Calculated properties

Task: estimate the HSE03 result for the ordered BeSe0.5Te0.5 (110) surface (I-42d) (11.4 Å thick).
Answer: electron affinity 3.4 eV

Task: estimate the optPBE-vdW result for the (001) surface of CrAu8Ag2 (P-1) (22.7 Å film) (remark: not the ground state).
Answer: net magnetic moment 0.4 μB per atom

Q: What does r2SCAN give for PdPtNi4B2 (Pm)?
A: The density of states within about 0.4 eV of the Fermi level is 0.703 states/eV per atom.

Task: estimate the r2SCAN result for a Sb-on-C substitution (Sb_C) in Sc4C3 (I-43d) (1 in every 12 substituted).
Answer: substitution energy 2.5 eV

Task: estimate the LDA result for a P-on-N substitution (P_N) (next to 2 Al, 1 Ga and 3 Sc) in Sc2Ga3AlN6 (C2/m) (1 in every 18 substituted).
Answer: theoretical widest gap near the Fermi level 1.294 eV and theoretical gap between filled and empty levels 1.294 eV

Task: estimate the optB86b-vdW result for a neutral Au-on-Bi antisite in AuAgBiSe3 (P21/m) (24-atom cell, from the pure elements) (remark: doubtful: it includes the strain energy of another functional's geometry).
Answer: formation energy 1.5 eV

Task: estimate the PBEsol result for a Li-on-Pd substitution (Li_Pd) in SrPd2GeP (I4mm) (1 in every 10 substituted).
Answer: substitution energy 0.1 eV

Task: estimate the PBEsol+SOC result for a (001)-oriented slab of CoNi2Al2 (thickness ≈ 7 Å, indices referred to the ordered cell, Pt substituted for the outermost Ni).
Answer: work function 5.5 eV

Task: estimate the PBEsol result for rutile RuO2.
Answer: volume 10 Å³ per atom
Measurements on it find a volume of 10.46 Å³/atom (diffraction).

Task: estimate the HSE06 result for the NaCl-type LiI (110) surface (4.2 Å thick).
Answer: ionization potential 6.7 eV
In the lab, LiI (Fm-3m) shows an ionisation energy of 7.3 eV (photoemission threshold).

Task: estimate the PBEsol result for the (11-20) surface of Pd6AuIn8 (R-3) (7.8 Å film).
Answer: surface energy 1.2 J/m²

Q: What does LDA+U give for the VMoF6 (10-10) surface (R-3) (7.4 Å thick)?
A: The largest spin moment on one atom is 2.409 μB.

Task: estimate the r2SCAN+SOC result for a Ga-on-As substitution (Ga_As) in SrFe2PAs (I4mm) (1 in every 5 substituted).
Answer: density of states within about 0.4 eV of the Fermi level 0.675 states/eV per atom

Q: What does rVV10 give for a neutral Se monovacancy (V_Se) (site 1 of 3) in ordered HfTaS2.5Se1.5 (P3m1) (relative to the pure elements, supercell of 36 atoms) (remark: doubtful: the cell's symmetry or starting geometry may have kept it from a lower structure)?
A: The formation energy is 3.2 eV.

Q: What does PBEsol give for YNi2Zn4 (P42/mnm)?
A: The lowest optical phonon at the zone centre (negative if imaginary) is 69.85 cm⁻¹.

Q: What does PBEsol give for the (010) surface of VWAsP (Pmn21) (11.4 Å film)?
A: The work function is 4.8 eV.